DFT results

Q: What does DFT (r2SCAN) give for cubic NaBa<sub>4</sub>Sb<sub>3</sub>O<sub>12</sub> in Im-3m, no. 229?
A: The length of lattice vector a is 8.300 Å.
When it is measured, a = 8.278 Å (298 K, diffraction).

Task: estimate the DFT (r2SCAN) result for α-NiS in P63/mmc.
Answer: length of lattice vector a 3.466 Å and length of lattice vector c 5.395 Å
Measurements on it find a = 9.616 Å (hexagonal).

Task: estimate the RPBE result for tetragonal Co<sub>2</sub>B in I4/mcm, no. 140.
Answer: length of lattice vector a 4.986 Å and length of lattice vector c 4.310 Å
In the lab, it shows a = 5.016, c = 4.221 Å (C16 type).

Task: estimate the hybrid DFT (HSE06) result for tetragonal Ba<sub>3</sub>InS<sub>4</sub>Cl in I4/mcm, no. 140.
Answer: length of lattice vector a 8.405 Å and length of lattice vector c 14.463 Å
When it is measured, a = 8.361, c = 14.381 Å (296 K, diffraction).